DFT results

DFT (PBE) gives orthorhombic Mn3Ir2Pt3 (space group Ibam) a largest spin moment on one atom of 3.220 μB. DFT (PBEsol) gives LiHoSe2 (space group R-3m) a largest spin moment on one atom of 3.693 μB. HSE06 hybrid DFT predicts that CrWN2 (space group R-3m) (on the lattice of CrNbN2) has a largest spin moment on one atom of 2.464 μB. DFT (PBEsol) predicts that trigonal CuCd5O6 (space group P31m) has a largest spin moment on one atom of 0.570 μB. LDA+U predicts that cubic LiMnF3 (space group Pm-3m) has a largest spin moment on one atom of 4.587 μB. RPBE predicts that tetragonal VO2 (space group I41/amd) (constrained to the HfO2 lattice) has a largest spin moment on one atom of 1.257 μB. r²SCAN+rVV10 predicts that trigonal RuRhBr6 (space group P-31m) has a largest spin moment on one atom of 0.833 μB. PBE+U predicts that monoclinic MnAsO2F2 (space group C2/c) has a largest spin moment on one atom of 3.890 μB. DFT (PBE) predicts that monoclinic Ce2Pt2CdPb (space group Cm) (+4.5% isotropic strain within the (001) plane) has a largest spin moment on one atom of 0.702 μB and a mean in-plane stress, positive in tension of 3.913 GPa. DFT (PBE) gives orthorhombic Ca3Fe3Sb4 (space group Fdd2) a largest spin moment on one atom of 2.520 μB. PBE+U gives rhombohedral Cu4V3MnO8 (space group R-3m) a largest spin moment on one atom of 4.440 μB. PBE+U predicts that bennesherite (Ba2FeSi2O7) has a largest spin moment on one atom of 3.730 μB. As measured, it has an ordered moment of 2.95 μB (tetragonal, for Fe, neutron powder diffraction). HSE06+D3(BJ)-ATM gives orthorhombic TiVO4 (space group Pmn21) a largest spin moment on one atom of 0.818 μB. r2SCAN meta-GGA gives orthorhombic SrCo2Si2O7 (space group Pmn21) a largest spin moment on one atom of 2.630 μB. r2SCAN meta-GGA predicts that tetragonal LaVO4 has a largest spin moment on one atom of 0.000 μB. PBE+D3(BJ) gives tetragonal CuHgCl4 (space group P-4m2) a largest spin moment on one atom of 0.515 μB. HSE06 hybrid DFT gives monoclinic NaNiO2 a largest spin moment on one atom of 0.884 μB. Experiment gives it an ordered moment of 1 μB (monoclinic Jahn-Teller distorted layered structure, powder, for Ni, neutron diffraction). DFT-LDA predicts that lithium niobate-type TiFeO3 ((0001) biaxial strain, ε_∥ = +2.25%, ε_⊥ = 0) has a largest spin moment on one atom of 3.771 μB. In the lab, unstrained TiFeO3 (R-3) shows an ordered moment of 4 μB (for Fe, approximate, neutron diffraction). revPBE gives rhombohedral AgCrSe2 (space group R-3m) a largest spin moment on one atom of 3.085 μB. Experimentally, AgCrSe2 (layered R3m, ordered Ag) has an ordered moment of 2.58 μB (for Cr, 1.5 K, neutron powder diffraction). PBE+U predicts that La2Mn2O3Se2 (space group I4/mmm) (-3% uniaxial strain along [100]) has a largest spin moment on one atom of 4.516 μB. Measurements on unstrained La2Mn2O3Se2 (I4/mmm) find an ordered moment of 4.147 μB (for Mn, 6 K, neutron powder diffraction). r2SCAN meta-GGA gives rhombohedral SrV2Bi2O7 (space group R32) a largest spin moment on one atom of 1.710 μB. r2SCAN meta-GGA predicts that monoclinic Ba2TiVO6 (space group C2/c) has a largest spin moment on one atom of 0.970 μB. r²SCAN+rVV10 predicts that orthorhombic FeSbO4 (space group F222) has a largest spin moment on one atom of 3.840 μB. PBE+U predicts that rutile CoF2 has a largest spin moment on one atom of 2.697 μB. When it is measured, the ordered moment is 2.57 μB (for Co, at a low temperature).